DFT results

According to r²SCAN0, TiO₂-II in #60 (-0.5% uniaxial strain along [001]) has a computed energy band gap of 5.30 eV. Measurements on TiO2 (Pbcn) find a band gap of 3.18 eV (powder, nanostructure, valence-loss EELS and UV-VIS diffuse reflectance).
At the DFT (r2SCAN) level, ordered Ba₀.₅Ca₀.₅CrO₃ in #123 (-3% biaxial strain in the (001) plane) (remark: not the ground state) shows a computed energy band gap of 0.00 eV.
At the PET-OMAD-S+D3(BJ) (machine-learned potential) level, ordered Ge₀.₂₅Sn₀.₇₅O₂ in #149 shows an atomic volume of 21.4 Å³/atom.
According to HSEsol, the lead tantalum oxide Pb₂Ta₂O₇ in #227 (on the lattice of Cd2Ta2O7) has a computed minimum direct energy gap of 2.368 eV.
According to PW91, RuCo in Cmmm has a magnetic moment per atom of 1.09 μB per atom.
According to DFT (LDA), Ni6SbTe2 in I4mm (+1% biaxial strain in the (110) plane) has a cell parameter a of 3.730 Å, a cell parameter along the c axis of 18.86 Å, a theoretical density of 9.231 g cm⁻³, a mean nearest-neighbor separation of 2.508 Å, a shortest Te–neighbor distance in the first coordination shell of 2.457 Å and a d_max from Te to its first coordination shell of 2.668 Å.
At the PET-MAD-S 1.6 (machine-learned potential) level, ordered In₀.₄Ga₀.₆Sb in #160 shows a G_Hill of 24.94 GPa, a modulus of elasticity (Hill average) of 63.14 GPa, an elastic modulus C11 of 81.79 GPa, an elastic modulus C12 of 27.12 GPa, an elastic modulus C13 of 23.82 GPa and an elastic modulus C33 of 91.95 GPa.
According to WC, the potassium chromium sulfide KCrS₂ in #166 (spins alternating (10-10) planes) has a maximum local spin moment of 2.997 μB. Measurements on KCrS2 (R-3m) find an ordered moment of 3.04 μB (powder, for Cr, neutron diffraction).
At the DFT (PBEsol) level, HfZr2O6 in P-3m1 shows a cell parameter a of 3.572 Å, a cell parameter along the c axis of 8.750 Å, a theoretical density of 7.848 g cm⁻³ and a mean nearest-neighbor separation of 2.180 Å.
At the DFT (LDA) level, ordered MoSe₁.₂₅S₀.₇₅ in #8 (-0.5% uniaxial strain along [010]) (remark: doubtful) shows an electron band mass of 0.63 m_e.
At the DFT (r2SCAN) level, the cesium tungsten chloride CsW₃Cl₉ in #147 (-1.6% biaxial strain in the (0001) plane) shows a cell parameter a of 9.498 Å, a cell parameter along the c axis of 8.976 Å, a theoretical density of 4.752 g cm⁻³, a mean nearest-neighbor separation of 2.516 Å, a shortest Cs–neighbor distance in the first coordination shell of 3.511 Å and a d_max from Cs to its first coordination shell of 3.523 Å.
At the DFT (PBE) level, layered hexagonal AlN (-1.2% uniaxial strain along [0001]) (remark: without LO-TO splitting) shows a top zone-centre optical mode of 673 cm^-1. In experiments on AlN (F-43m), the highest zone-centre phonon is 646 cm⁻¹ (film, infrared spectroscopic ellipsometry).